[DFT (LDA)] Ni1 V3 [Pm-3n] (remark: doubtful): DOS near EF (about ±0.4 eV) = 1.244 states/eV per atom
[DFT-r2SCAN] S2 Ta1, two-dimensional crystal, parallel bilayer, S-on-S stacking: work function φ = 6.07 eV
[DFT-PBEsol] Al1 B1 N2 [P3m1]: mh* (harmonic average over directions) = 0.834 mₑ
[DFT-PBE] Cu: mean atomic volume = 12.0 Å³ per atom [measured: volume 11.50 Å³/atom (diffraction)]
[DFT-r2SCAN] C1 N2 Nb1 Ta1 Ti1 [Pm], (1,1) superlattice: formation enthalpy = -1.05 eV per atom
[PBE+D3(BJ)] Bi2Te3, sheet: theoretical electronic band gap = 1.05 eV
[DFT-PBE] Al2 Ga1 Sb4 Ti1 [P-4m2]: maximum atom-resolved spin moment = 0.847 Bohr magnetons
[DFT-PBE] Al1 C2 Ga1 Nb4 [P-3m1], (2,2) superlattice: formation enthalpy = -0.60 eV per atom
[DFT-r2SCAN] Ag2 Cu1 In1 [Pmm2]: DOS near EF (about ±0.4 eV) = 0.280 states/eV per atom
[DFT-PBE] Cd1 Hg1 S2 [P3m1], (3,3) superlattice: mass per unit volume = 5.916 g/cm³, mean distance to the closest neighbouring atom = 2.578 Å, unit-cell parameter a = 4.218 Å, unit-cell edge length c = 20.61 Å, average distance d_avg from Cd to the 4 nearest atoms = 2.572 Å, average distance d_avg from Hg to the 4 nearest atoms = 2.590 Å
[DFT-PBE] Co1 Hf2 P1 [P2_1/m]: mean atomic volume = 16.2 Å³ per atom
[DFT-PBEsol] Yb2RbTlS2Se2 [R3m], 1 + 1 superlattice (remark: doubtful): formation enthalpy = -1.38 eV per atom
[optB86b-vdW] PtPdSiGe [Pc], 2 + 2 superlattice: theoretical electronic band gap = 0.00 eV
[DFT (LDA)] C3 N3 Nb5 Ta1 [P31m], (1,1) superlattice (remark: doubtful: it includes the strain energy of another functional's geometry): formation enthalpy = -1.07 eV per atom
[RPBE] stannite Cu2MnSnSe4: total magnetic moment per atom = 0.60 μ_B/atom
[DFT-r2SCAN] half-Heusler MgCuSb [F-43m]: mean atomic volume = 19.7 Å³ per atom [measured: volume 19.55 Å³/atom (diffraction)]